First-principles data

[DFT-HSE06] Ti2Au [I4/mmm], neutral hydrogen at an interstitial site (H(i)), Ti-rich limit, 27-atom supercell (remark: doubtful: it includes the strain energy of another functional's geometry): defect formation energy = -0.46 eV
[PBEsol+DMFT] Ru2Al3 [I4/mmm]: max. long-lived d moment (PM state) = 0.046 μ_B, largest unscreened (instantaneous) d-shell local moment = 1.365 μ_B
[r2SCAN+rVV10] Ni7Si [Fm-3m], neutral C interstitial, 32-atom cell (remark: doubtful): total spin moment per cell = 12.22 μ_B
[DFT-PBEsol] ScCuAlIn [Pmmm]: V/N = 17.4 Å3/atom
[DFT-r2SCAN] HfTi4C5 [I4/m], (1 1 0) surface plane, d_slab = 9.8 Å: calculated band gap = 0.00 eV
[PET-MAD-S 1.6+D3(BJ) (machine-learned potential)] β-tellurium monoiodide [C2/m]: V/N = 38.6 Å3/atom; vs expt.: volume = 37.97 Å³/atom (diffraction)
[DFT-r2SCAN] Cd4Se3Te [Amm2]: calculated max. energy gap near EF = 0.736 eV, calculated gap between the highest occupied and lowest unoccupied levels = 0.736 eV
[r2SCAN+SOC] Y2Pt3Cu [P63/mmc], (10-10) surface, 14.1 Å film: density of states N(E) averaged over approximately EF ± 0.2 eV = 0.526 states/eV per atom